DFT results

| Formula | Symmetry | Case | experiment | Functional | Remark | Result |
|---|---|---|---|---|---|---|
| NpBr<sub>3</sub> | P6<sub>3</sub>/m, no. 176 | - | - | HSE03 | - | net moment 1.0 μB/atom |
| Ag<sub>2</sub>GeS<sub>3</sub> | Cmc2<sub>1</sub>, no. 36 | +2.4% (100) biaxial strain | unstrained Ag2GeS3 (Cmc21): smallest direct gap = 2.13 eV (powder, UV-vis diffuse reflectance) | SCAN0 | - | theoretical smallest direct gap 2.616 eV |
| C<sub>6</sub>H<sub>5</sub>FN<sub>2</sub> | P-1, no. 2 | at a pressure of 4.5 GPa | - | r2SCAN+D3(BJ) | - | volume 8 Å³/atom |
| Ba<sub>2</sub>MnGa<sub>2</sub>O<sub>6</sub> | R-3m, no. 166 | at a pressure of 5 GPa | - | DFT (LDA) | - | largest spin moment on one atom 2.679 μB |
| Sc2ZrTaN4 | P2/m | - | - | PET-OMat-S (machine-learned potential) | - | lowest optical phonon at the zone centre (negative if imaginary) 135.1 cm⁻¹ |
| CaIrAlO<sub>6</sub> | P-31c, no. 163 | same cell size and shape as BaIrAlO<sub>6</sub> | - | DFT-HSE06 | doubtful | theoretical band gap 0.1 eV |
| PtS2 | P63mc | on the lattice of PbS2 | - | HSE12s | - | mean electron mass 0.41 m_e |
| Ba<sub>2</sub>La<sub>2</sub>O<sub>5</sub> | P4/mmm, no. 123 | same cell size and shape as Ba<sub>2</sub>Y<sub>2</sub>O<sub>5</sub> | - | DFT-PBEsol | doubtful | hole mass (harmonic mean over directions) 1.113 m_e |
| IrCu<sub>6</sub> | Fmmm, no. 69 | - | - | DFT-PBEsol | - | volume 12 Å³/atom |
| CoPTe | P2<sub>1</sub>3, no. 198 | - | - | DFT-PBEsol | - | theoretical smallest direct gap 0.600 eV |
| SrTiIrAl | F-43m, no. 216 | - | - | N12 | - | bulk modulus 111 GPa |
| CuCoSnSe<sub>4</sub> | Imma, no. 74 | same cell size and shape as CuCoSnS<sub>4</sub> | - | PET-OMat-S (machine-learned potential) | - | shear modulus (Hill average) 19.29 GPa; Young's modulus (Hill average) 55.39 GPa; Poisson's ratio (Hill average) 0.436; longitudinal speed of sound in a polycrystal 4.827 km/s; transverse speed of sound in a polycrystal 1.627 km/s; elastic Debye temperature 209.7 K |
| SrB<sub>2</sub>S<sub>4</sub> | R-3, no. 148 | - | volume = 21.93 Å³/atom (diffraction) | PBEsol+D3 | - | volume 21 Å³/atom |
| Ho4Mn4In7 | I4/mmm | - | - | DFT-PBE | 4f levels left out | theoretical gap between filled and empty bands at the mesh's k-points, which can be wider than the band gap (0 if under 0.1 eV) 0.00 eV |
| Lu<sub>4</sub>FeMg<sub>3</sub> | P4/mmm, no. 123 | same cell size and shape as Lu<sub>4</sub>FeZn<sub>3</sub> | - | DFT-r2SCAN | - | elastic constant C33 107.2 GPa; elastic constant C44 66.17 GPa; Poisson's ratio (Hill average) 0.313; longitudinal speed of sound in a polycrystal 4.122 km/s; transverse speed of sound in a polycrystal 2.150 km/s; elastic Debye temperature 265.1 K |
| CoPdSi<sub>4</sub> | R-3m, no. 166 | same cell size and shape as RuPdSi<sub>4</sub> | - | SCAN+rVV10 | - | density of states within about 0.2 eV of the Fermi level 0.189 states/eV per atom |
| VTiNbS<sub>6</sub> | Cm, no. 8 | ε_[010] = -1.5%, uniaxial | - | r2SCAN+D3(BJ) | - | density of states within about 0.2 eV of the Fermi level 0.188 states/eV per atom; spin polarisation near the Fermi level 54.17 %; largest spin moment on one atom 1.225 μB |
| LiMgIr8Zn2Ga4 | I4/mmm | - | - | DFT-PBEsol | - | density of states within about 0.4 eV of the Fermi level 0.475 states/eV per atom |
| HfNbS<sub>4</sub> | P-3m1, no. 164 | ε_[1-100] = +0.8%, uniaxial | - | r2SCAN+rVV10 | - | lattice constant a 3.529 Å; lattice constant c 23.50 Å; density 5.260 g/cm³; mean distance to the nearest neighbour 2.510 Å; shortest distance from Hf to its first shell of neighbours 2.516 Å; longest distance from Hf to its first shell of neighbours 2.522 Å |
| NiCr2S4 | Fd-3m | - | - | PET-OMat-S (machine-learned potential) | - | energy of formation -0.6 eV/atom |
| AlTaO<sub>4</sub> | P1, no. 1 | - | - | revPBE0 | - | theoretical band gap 5.3 eV |
| GdZn<sub>2</sub>SiGe | P4/nmm, no. 129 | - | - | MACE-MPA-0 (machine-learned potential) | - | volume 18 Å³/atom |
| Mo<sub>3</sub>Ga<sub>2</sub> | P4/mbm, no. 127 | - | - | DFT-r2SCAN | doubtful: two programs disagree under PBEsol | extinction coefficient at 589 nm 2.406; extinction coefficient at 193 nm 1.797 |
| NaCuSe | P6<sub>3</sub>/mmc, no. 194 | - | NaCuSe (P4/nmm): volume = 19.11 Å³/atom (diffraction) | vdW-DF3-opt2 | - | volume 20 Å³/atom |